Computed values

Al3C5Hf3 (space group P63/mmc, #194), +2% biaxial strain in the (0001) plane by r2SCAN -> density of states within about 0.4 eV of the Fermi level 0.080 states/eV per atom, energy relative to the unstrained cell 15.06 meV/atom, mean in-plane stress, positive in tension 9.799 GPa
MoSeTe (space group P3m1, #156) by r²SCAN+rVV10 (remark: doubtful) -> density of states within about 0.2 eV of the Fermi level 0.288 states/eV per atom
F6Mg2OZn2 (space group Pmmn, #59) by SevenNet-l3i5 (machine-learned potential) -> formation energy -2.74 eV/atom
CGePb2 (space group P3m1, #156) by PET-MAD-S 1.6 (machine-learned potential) -> elastic constant C44 22.15 GPa
O3Sn2Zn (space group P4/nmm, #129) by rev-vdW-DF2 -> theoretical band gap 0.00 eV
Mg2PCl (space group P-4m2) by PET-OMat-S (machine-learned potential) (remark: without LO-TO splitting) -> highest zone-center phonon frequency 371 cm-1
SSeV, two-dimensional (2D) nanosheet by LDA (remark: doubtful) -> work function 5.02 eV
GaAlAs2 (space group P1), P1 order by HSE06@PBE -> theoretical band gap 1.77 eV
ordered In0.5Ga0.5S (space group P-6m2, #187) by PBE+D3(BJ) -> hole mass (harmonic mean over directions) 0.357 m_e, shear modulus (Hill average) 19.03 GPa, Young's modulus (Hill average) 47.65 GPa, elastic constant C11 88.19 GPa, elastic constant C12 28.17 GPa
Cu2O2Sr (space group I41/amd, #141), -1.6% biaxial strain in the (001) plane by rigid-ion Morse (force field) (remark: doubtful: it relaxed to a cell whose proportions differ from the given one's by over 8%) -> energy relative to the unstrained cell 2.265 meV/atom, mean in-plane stress, positive in tension -1.734 GPa
Au2Li (space group P-3m1, #164) by revPBE -> density of states within about 0.2 eV of the Fermi level 0.261 states/eV per atom, mean Fermi velocity 11.75 10⁵ m/s
Au4InSn (space group C2, #5), +1.6% biaxial strain in the (001) plane by PBEsol -> density of states within about 0.2 eV of the Fermi level 0.331 states/eV per atom, energy relative to the unstrained cell 4.310 meV/atom, mean in-plane stress, positive in tension 1.763 GPa
Nb2S5 (space group Pmmn, #59) by RPBE (remark: doubtful: it includes the strain energy of another functional's geometry) -> energy relative to the I4/mmm structure -75.94 meV/atom
In2PSb (space group P-4m2), on the lattice of In2PAs by HSE06 -> theoretical band gap 0.49 eV
TaS2, sheet by PBE (remark: doubtful: it includes the strain energy of another functional's geometry) -> formation energy -1.06 eV/atom
In6SSe5, two-dimensional (2D) nanosheet, +1% uniaxial strain along a shortest lattice vector by r2SCAN -> energy relative to the unstrained cell 0.575 meV/atom, uniaxial stress, positive in tension 0.525 N/m
LiIrGa2 (space group Fm-3m), +1.5% biaxial strain in the (001) plane by BLYP -> volume 15.2 Å³/atom; vs measured: unstrained LiIrGa2 (Fm-3m): volume 13.53 Å³/atom (diffraction)
O4PdRh2 (space group Fd-3m, #227) by r2SCAN (remark: doubtful: it includes the strain energy of another functional's geometry) -> formation energy -0.56 eV/atom
Al6As2PSb3 (space group P3m1, #156), +2.25% biaxial strain in the (0001) plane by r2SCAN -> volume 26.6 Å³/atom
MgFe2Al2O6 (space group Pnnm) by PBE+U -> lattice constant a 5.042 Å, lattice constant b 5.738 Å, lattice constant c 8.927 Å
Li2Se2V (space group P-4m2, #115) by HSE06 -> net magnetic moment 0.60 μB/atom
In2Ga2SbAs3 (space group Pm) by PBE -> theoretical band gap 0.00 eV
ordered Ga0.5In0.5Sb (space group P3m1, #156), +2% biaxial strain in the (0001) plane by LDA -> strain normal to the (0001) plane -0.949 %
C3Ge3Sn2 (space group P3m1, #156) by LDA -> density of states within about 0.2 eV of the Fermi level 0.316 states/eV per atom